{"compound": "SnGeAs2", "space_group": "I-42d", "method": "PBEsol", "DOS near E_F (about ±0.2 eV) [states/eV per atom]": 0.300}
{"compound": "CuNb", "space_group": "P2/m", "method": "SCAN+rVV10", "DOS near E_F (about ±0.2 eV) [states/eV per atom]": 0.825}
{"compound": "Ga2BP3", "space_group": "I-4m2", "system": "fixed Al2BP3 cell", "method": "LAK", "calculated electronic band gap [eV]": 1.3}
{"compound": "Al7Ag", "space_group": "P4/mmm", "method": "HSEsol", "calculated electronic band gap [eV]": 0.0}
{"compound": "ordered Mg0.2Zn0.8S", "space_group": "R3m", "method": "PBEsol", "electron band mass [m0]": 0.18}
{"compound": "ordered Hf1.75Zr0.25Al", "space_group": "Cm", "method": "r²SCAN", "density [g/cm3]": 9.861, "mean distance to the closest neighbouring atom [angstrom]": 2.955, "unit cell dimension a [angstrom]": 10.86, "lattice constant b [angstrom]": 9.499, "unit-cell parameter c [angstrom]": 5.453, "conventional-cell β [deg]": 119.9}
{"compound": "SnCd2S2Te", "space_group": "P3m1", "system": "fixed Cd2ZnS2Te cell", "method": "r2SCAN+D3(BJ)", "calculated electronic band gap [eV]": 0.4}
{"compound": "KCl2F", "space_group": "P4/mmm", "method": "r²SCAN", "remark": "without LO-TO splitting", "maximum zone-center phonon frequency (no LO-TO splitting) [cm^-1]": 457}
{"compound": "ordered Sn0.25Ge0.75S2", "space_group": "C2/m", "method": "BEEF-vdW", "volume [Å3/atom]": 23}
{"compound": "Pd2VTaSi4", "space_group": "P4/mmm", "method": "PBEsol", "bulk modulus B_0 [GPa]": 190}
{"compound": "GaVF6", "space_group": "R-3", "method": "HSE06", "remark": "doubtful: two programs disagree under PBEsol", "unit-cell parameter c [angstrom]": 13.25, "mean distance to the closest neighbouring atom [angstrom]": 1.897, "shortest F nearest-neighbour distance [angstrom]": 1.891}
{"compound": "LiRbTeI6", "space_group": "P312", "method": "HISS", "calculated electronic band gap [eV]": 2.9}
{"compound": "AlInAg2Te4", "space_group": "I-4", "method": "PET-OMat-S+D3(BJ) (machine-learned potential)", "remark": "without LO-TO splitting", "maximum zone-center phonon frequency (no LO-TO splitting) [cm^-1]": 304}
{"compound": "pyrite-type MgO2", "system": "-1% isotropic strain within the (001) plane", "method": "HSE06", "calculated electronic band gap [eV]": 6.2, "measured": "MgO2 (Pa-3): optical gap 4.41 eV (nanostructure, UV-Vis absorption)"}
{"compound": "Cu3Au-type Pt3Ni", "method": "TM", "remark": "doubtful", "net magnetic moment μ [μ_B/atom]": 0.4}
{"compound": "Rh2ZnGe", "space_group": "P4/mmm", "method": "PET-MAD-S 1.6 (machine-learned potential)", "Voigt–Reuss–Hill shear modulus [GPa]": 67.30, "aggregate Young's modulus Y (VRH) [GPa]": 178.1, "elastic stiffness c11 [GPa]": 240.9, "elastic stiffness c12 [GPa]": 134.8, "elastic stiffness c13 [GPa]": 130.6, "elastic stiffness c33 [GPa]": 239.0}